In experiments on bulk InSe (rhombohedral, R3m), the smallest direct gap is 1.35 eV. A 2D slab of γ-InSe (layer count 1) was studied in PBE+D3(BJ), where its computed smallest direct gap equals 1.708 eV. Within DFT-LDA, a 2D slab of NbOI2 [C2] (layer count 1) is found to have an ionization energy of 5.45 eV. Al2NP(11-20) surface [P3m1] (7.0 Å thick) was studied in revPBE, where its E_vac − E_CBM equals 3.64 eV. Experimentally, AlN (P63mc) has an ionisation energy of 9.5 eV (air-exposed epitaxial film, unchanged after sputter and anneal, synchrotron ARUPS). Within GGA-PBE, wurtzite AlN(11-20) surface [P63mc] (6.3 Å thick) is found to have an ionization energy of 5.83 eV. Neutral antisite Ga on the Al sublattice in Ga3AlAs2Bi2 [P3m1] (vs. pure elements, 32 atoms/cell) was studied in PET-MAD-S 1.6 (machine-learned potential), where its energy of formation equals 0.24 eV. As measured, SiO2 (amorphous) has an electron affinity of 0.9 eV (298 K). Within GGA-PBE, alpha-quartz SiO2(0001) surface (9.1 Å thick) is found to have an E_vac − E_CBM of 4.35 eV. Within HSE, a substitutional As impurity at the Se site (site 3 of 3) in TiSn2Se6 [P-3m1] (site fraction 1/24) is found to have a computed largest Eg near the Fermi energy of 0.310 eV and a computed energy gap between occupied and unoccupied states of 0.000 eV. Within GGA-PBEsol, Ga3Al2P5 [Cm] (remark: doubtful) is found to have an average electron effective mass of 0.35 m_0. As measured, Li2ZrTeO6 (R3) has an optical gap of 4.06 eV (at an unstated temperature). Within r2SCANh, Li2ZrTeO6 [R3] is found to have a computed largest Eg near the Fermi energy of 4.250 eV and a computed energy gap between occupied and unoccupied states of 4.250 eV. A 2D slab of Sb4Se3Te3 [Pm] (layer count 1) was studied in r2SCAN+D3(BJ) (remark: doubtful), where its ionization energy equals 5.62 eV. When ZrTiO4 (orthorhombic, Pbcn) is measured, the density is 5.06 g/cm³. Within GGA-PBEsol, ZrTiO4 [I-4m2] is found to have a unit-cell parameter a of 3.887 angstrom, a unit-cell edge length c of 10.14 angstrom, a D_calc of 4.400 g/cm^3, a ⟨dNN⟩ of 1.980 angstrom and a minimum distance between any two atoms of 1.966 angstrom. FePtNi2 [Pmmm] was studied in DFT-LDA, where its magnetization M equals 1.02 μB per atom. C substituting for Ge (site 4 of 4) in SiGe [P1] (1 in 16) was studied in GGA-PBEsol (remark: doubtful), where its substitutional energy equals 1.44 eV. A neutral Sb vacancy (5-fold site) in Sb2S3 [C2/m] (supercell size: 30 atoms, chemical potential limit: Sb-rich) was studied in PBE+D3(BJ), where its energy of formation equals 1.80 eV. Within r²SCAN, Au2In3Sn [R-3m] is found to have a unit-cell parameter a of 4.670 angstrom and a unit-cell edge length c of 45.80 angstrom. Within r²SCAN, ZrTiPd2Sn2 [P-4m2] is found to have an excess enthalpy over a mechanical mixture of F-43m TiPdSn and F-43m ZrPdSn of 13.23 meV/atom. TaNbN2(11-20) surface [P-6m2] (7.4 Å thick) was studied in PET-OMAD-S (machine-learned potential), where its surface energy equals 2.57 J/m^2. Within GGA-PBEsol, PdNi5Al6 [C2/m] is found to have a minimum distance between any two atoms of 2.471 angstrom. Within GGA-PBE, TiVO4(010) surface [Pc] (13.7 Å thick) is found to have a mean density of states in a window of roughly ±0.2 eV centred on EF of 0.291 states/eV per atom, a spin polarization near the Fermi level of 99.76 % and a maximum local spin moment of 1.282 μ_B. Within MACE-MPA-0+D3(BJ) (machine-learned potential), HfSiO4(100) surface [Pmn21] (4.5 Å thick) is found to have a surface energy of 1.72 J/m^2. Measurements on bulk C (diamond, Fd-3m) find a smallest direct gap of 7.02 eV (single crystal, 295 K, type IIb, optical). Within SCC-DFTB+LJ (tight binding), the (111) face of diamond (C) (slab thickness 18.6 Å, H-passivated) is found to have a computed smallest direct gap of 7.008 eV. Within r2SCAN+rVV10, neutral antisite S on the Sn sublattice in ZrSnS4 [P-3m1] (vs. pure elements, 24 atoms/cell) (remark: doubtful: it includes the strain energy of another functional's geometry) is found to have an energy of formation of 3.37 eV. A 2D slab of brucite (MgH2O2) (2-layer-thick film) was studied in r2SCAN+D4, where its ionization energy equals 4.77 eV. A substitutional Sb impurity at the Mg site in parascandolaite (KMgF3) (site fraction 1/8) was studied in GGA-PBE, where its total magnetization of the cell equals 1 μ_B and its maximum local spin moment equals 0.298 μ_B. Mg2SO [I-42d] was studied in DFT-LDA, where its average electron effective mass equals 0.32 m_0. Within PW91, the (010) surface of TiGeO4 [Cmmm] (9.6 Å film) is found to have an ionization energy of 7.49 eV. Within GGA-PBEsol, Ga2Al2SiO8(001) surface [C2/m] (7.5 Å thick) is found to have an ionization energy of 6.67 eV. Within PET-OMat-S (machine-learned potential), HfWN2(11-20) surface [P-6m2] (5.8 Å thick) is found to have a surface energy of 1.94 J/m^2. Within GGA-PBEsol, TaNb3O10 [Cm] is found to have a mean nearest-neighbour (NN) distance of tantalum for a coordination number of 6 of 1.983 angstrom and a mean nearest-neighbour (NN) distance of niobium for a coordination number of 6 of 1.990 angstrom. Within GGA-PBEsol, RbLaS2(11-20) surface [R-3m] (8.5 Å thick) is found to have a surface energy of 0.63 J/m^2. Within DFT-LDA, a substitutional In impurity at the Si site in MgZnSiO4 [Imma] (site fraction 1/8) (remark: doubtful: it includes the strain energy of another functional's geometry) is found to have a substitutional energy of 4.88 eV. When LiF (Fm-3m) is measured, the formation enthalpy is -616.9 kJ/mol, or -3.197 eV/atom (298 K, NIST-JANAF thermochemical tables). Within GGA-PBE, LiF [Fm-3m] is found to have a formation energy per atom of -2.96 eV/atom.